RbMgCsF4 (I4mm, No. 107) / SevenNet-l3i5 (machine-learned potential) / atomic volume 18.4 A^3/atom
Cs2Pd3Se4 (Fmmm, No. 69) / r2SCAN / atomic volume 29.6 A^3/atom
Sn4SiGe5 (Imm2), -2% biaxial strain in the (010) plane / MACE-MPA-0 (machine-learned potential) / atomic volume 26.8 A^3/atom
antiperovskite La3InO (Pm-3m), +1.5% uniaxial strain along [110] / HSE06 / atomic volume 26.4 A^3/atom
ZrS3 (P21/m, No. 11), uniaxial strain ε = +2% along [100] / LDA / atomic volume 19.9 A^3/atom
BeCdGe2As4 (I-4), +1% uniaxial strain along [001] / PET-OMat-S (machine-learned potential) / atomic volume 23.3 A^3/atom
ordered AgIn0.5Ga0.5Te2 (I-4, No. 82) / PBEsol+D3(BJ) / atomic volume 30.1 A^3/atom
ordered Sn0.5Ge0.5O (P4mm, No. 99) / r2SCAN+rVV10 / atomic volume 15.3 A^3/atom
Al3As2Sb (P3m1), at 4 GPa / r2SCAN / atomic volume 23.7 A^3/atom
Fe3N2 (I4/mmm, No. 139), uniaxial strain ε = +0.75% along [100] / PBEsol (remark: not the ground state) / atomic volume 8.8 A^3/atom
rhombohedral MoS2, (0001) plane strained biaxially by -0.8% / CHGNet 0.3.0+D3(BJ) (machine-learned potential) / atomic volume 17.3 A^3/atom; vs experiment: unstrained MoS2 (R3m): volume 17.61 Å³/atom (diffraction)
CaLaZnCu (P3m1, No. 156) / optPBE-vdW / atomic volume 26.8 A^3/atom
ordered HfS0.5SeTe0.5 (Pm, No. 6) / rVV10 / atomic volume 26.9 A^3/atom
NbWV4 (F-43m) / r2SCAN / atomic volume 14.6 A^3/atom
V3Zn (P4/mmm) / PET-OMat-S (machine-learned potential) / atomic volume 13.7 A^3/atom
Rb2AgRhF6 (Fm-3m, No. 225) / r2SCAN+D3(BJ) / atomic volume 16.1 A^3/atom